Computed values

| Formula | Symmetry | System | Functional | Remark | Result | observed |
|---|---|---|---|---|---|---|
| wurtzite InN | P63mc | Mn substituting for In, 12.5% Mn | DFT-HSE06 | doubtful: the run may have ended in a false, metastable or unconverged electronic or spin state | calculated gap between the highest occupied and lowest unoccupied levels 0.000 eV; largest atomic spin magnetic moment 3.776 μ_B | - |
| Sr₃Al₂P₄ | C2/c, #15 | aluminum-site titanium (TiAl), 12.5% Ti substitution | DD-r2SCANH | - | calculated gap between the highest occupied and lowest unoccupied levels 1.480 eV; total magnetization of the cell 1 μ_B; largest atomic spin magnetic moment 0.745 μ_B | - |
| Rb₂MnF₅ | P4/mmm, #123 | - | HISS | - | calculated gap between the highest occupied and lowest unoccupied levels 5.454 eV; largest atomic spin magnetic moment 3.468 μ_B | ordered moment 3.3 μB (for Mn, give or take 0.1, by neutron diffraction, on a powder) |
| Na₅WNO₄ | Cmc2₁, #36 | nitrogen-site carbon (CN), on 1 of 4 sublattice sites | DSH | - | calculated gap between the highest occupied and lowest unoccupied levels 2.908 eV; total magnetization of the cell 1 μ_B; largest atomic spin magnetic moment 0.413 μ_B | - |
| wurtzite InP | - | indium-site antimony (SbIn), on 1 of 24 sublattice sites | evGW0@r2SCAN | - | calculated gap between the highest occupied and lowest unoccupied levels 0.612 eV | - |
| Mg3Sn5O8 | P4mm | Ga substituting for Sn (site 1 of 4), 1 in 10 | DFT (LDA) | - | calculated gap between the highest occupied and lowest unoccupied levels 0.000 eV | - |
| Hf2ZrTi2S10 | P3m1 | Cl substituting for S (site 8 of 10), 1 in 30 | B1WC | - | calculated gap between the highest occupied and lowest unoccupied levels 0.000 eV | - |
| zinc blende GaP | - | gallium-site palladium (PdGa), on 1 of 27 sublattice sites | DFT-PBEsol | - | calculated gap between the highest occupied and lowest unoccupied levels 0.000 eV | - |
| ordered CdS₀.₂₅Se₀.₇₅ | P3m1, #156 | cadmium-site gallium (GaCd) (site 3 of 8), on 1 of 24 sublattice sites | DFT-HSE06 | - | calculated gap between the highest occupied and lowest unoccupied levels 0.000 eV | - |
| chalcopyrite-type CuPN₂ | - | copper-site iridium (IrCu), on 1 of 10 sublattice sites | DD-r2SCANH | - | calculated gap between the highest occupied and lowest unoccupied levels 1.921 eV | - |
| ScAuO₃ | Cmmm, #65 | neutral gold self-interstitial (Auᵢ), 30 atoms per supercell | DFT-PBEsol | - | calculated gap between the highest occupied and lowest unoccupied levels 0.000 eV | - |
| CdSnAsSb | I2₁2₁2₁, #24 | antimony-site phosphorus (PSb), 25% P substitution | vdW-DF-cx | - | calculated gap between the highest occupied and lowest unoccupied levels 0.019 eV | - |